Calculated properties

cubic NbN, under 9 GPa; MS2; elastic constant C44 76.92 GPa; Poisson's ratio (Hill average) 0.330; longitudinal speed of sound in a polycrystal 8.135 km/s; transverse speed of sound in a polycrystal 4.098 km/s; elastic Debye temperature 621.9 K; vs expt.: NbN (Fm-3m) at ambient pressure: C44 = 117 GPa (295 K, neutron scattering), Poisson's ratio = 0.26 (sound velocity), Debye temperature = 363 K (calorimetric, heat capacity); NbN (hexagonal epsilon-NbN, P63/mmc) at ambient pressure: longitudinal speed of sound = 8.77 km/s (ceramic, 300 K, ultrasonic interferometry), transverse speed of sound = 4.91 km/s (ceramic, 300 K, ultrasonic interferometry)
In4PAs2Sb [Amm2], +1.6% uniaxial strain along [010], other dimensions held; DFT-r2SCAN; calculated band gap 0.00 eV
Fe5Ni2Li5O12 [C2]; PBE+U; energy of formation -1.83 eV/atom
ordered Sn0.1Si0.4Ge0.5 [I-4], under uniaxial strain of +2% in the [100] direction, other dimensions fixed; GFN1-xTB (tight binding); mean electron mass 0.33 m_e
MoFe2 [P6_3/mmc], under biaxial strain of +2% in the (10-10) plane; PET-OMat-S (machine-learned potential); energy relative to the unstrained cell 9.815 meV/atom; mean in-plane stress, positive in tension 6.409 GPa
PdCuSn2 [P3m1]; DFT-PBEsol; density of states within about 0.4 eV of the Fermi level 0.367 states/eV per atom
Zn6S5Se [P3m1], under biaxial strain of +1.5% in the (0001) plane; Stillinger-Weber (force field); volume 20.6 Å³/atom
AlN [F-43m]; DFT-PBE; energy relative to the wurtzite structure 21.34 meV/atom
rock salt RbCl; SevenNet-0 (machine-learned potential); energy of formation -2.02 eV/atom; vs expt.: formation enthalpy = -430.5 kJ/mol (298 K)
SnCd5S2Se4 [P3m1]; DFT-PBEsol (remark: doubtful); hole mass (harmonic mean over directions) 1.339 m_e
PtTe2 [P-3m1], uniaxially strained by +1% along [0001]; r2SCAN+D3(BJ); mean transverse strain -0.140 %
MnP-type NiSi, under biaxial strain of +0.8% in the (001) plane; DFT (LDA); density of states within about 0.2 eV of the Fermi level 0.261 states/eV per atom
MnCdSeTe [R3m], non-spin-polarized; DFT-PBEsol; lattice constant a 3.969 Å; density 6.479 g/cm³; mean distance to the nearest neighbour 2.423 Å
BaNiS2 [P4/nmm], -2% uniaxial strain along [110]; DFT-PBEsol; calculated band gap 0.00 eV
Mn2ZrTiO6 [R3]; DFT-PBE; net moment 0.00 μB/atom
SiGa [F-43m]; DFT-PBEsol; energy of formation 0.32 eV/atom
In4Au [Ccce]; MACE-MPA-0 (machine-learned potential); volume 25.7 Å³/atom
Zn2MgO3 [P3m1]; DFT-PBEsol; mean electron mass 0.21 m_e
InAuBaAs2 [P3m1]; rev-vdW-DF2; volume 28.0 Å³/atom
GeWO5 [I4mm], at 4.5 GPa; DFT-PBEsol; change in volume -3.124 %
MnCl2 [R-3m], at the lattice parameters of NiCl2; DFT (LDA) (remark: without LO-TO splitting); top optical phonon 310 cm-1
PtHfSi [F-43m], at the lattice parameters of HfNiSi; SevenNet-l3i5 (machine-learned potential) (remark: without LO-TO splitting); top optical phonon 337 cm-1
ZnCdMg2O4 [P4mm]; RPBE; calculated smallest direct gap 1.844 eV
Zn2InAlO5 [P63/mmc]; DFT-r2SCAN; lattice constant a 3.249 Å; lattice constant c 22.34 Å; density 5.732 g/cm³; mean distance to the nearest neighbour 1.947 Å; shortest distance from Al to its first shell of neighbours 1.876 Å; longest distance from Al to its first shell of neighbours 1.878 Å; vs expt.: a = 3.295, c = 22.56 Å ((1,2)-type)
ordered Ge0.375Si0.625 [Cm]; HSE06@PBE; calculated smallest direct gap 1.029 eV
ordered Ge0.125Si0.875C [R3m]; MACE-MPA-0 (machine-learned potential); shear modulus (Hill average) 152.5 GPa; Young's modulus (Hill average) 368.2 GPa; elastic constant C11 435.4 GPa; elastic constant C12 133.8 GPa; elastic constant C13 61.12 GPa; elastic constant C33 503.3 GPa
GaScO3 [R32]; MACE-MPA-0 (machine-learned potential); shear modulus (Hill average) 75.34 GPa; Young's modulus (Hill average) 198.1 GPa; highest zone-centre vibration of the computed cell 655.6 cm⁻¹; energy relative to the R3c order 11.93 meV/atom; Poisson's ratio (Hill average) 0.315; longitudinal speed of sound in a polycrystal 7.529 km/s
VTaN2 [P-6], under uniaxial strain of +1.5% in the [1-100] direction, other dimensions fixed; DFT-r2SCAN; energy relative to the unstrained cell 3.575 meV/atom; uniaxial stress, positive in tension 7.511 GPa
ZrSnTe4, sheet, +1.6% uniaxial strain along a shortest lattice vector; PET-OMAD-S (machine-learned potential); energy relative to the unstrained cell 1.166 meV/atom; uniaxial stress, positive in tension 0.469 N/m
zinc-blende AlP [F-43m], -1.5% uniaxial strain along [110]; DFT (LDA); calculated smallest direct gap 3.010 eV; vs expt.: unstrained AlP (cubic, F-43m): smallest direct gap = 3.6 eV (4.2 K, at Γ point)
ordered Ge0.5Si0.5O2 [P2_1/c]; MACE-MPA-0 (machine-learned potential); energy of formation -2.27 eV/atom
Li2NaH3 [P-3m1], uniaxially strained by +2% along [11-20]; DFT-HSE06; calculated band gap 4.72 eV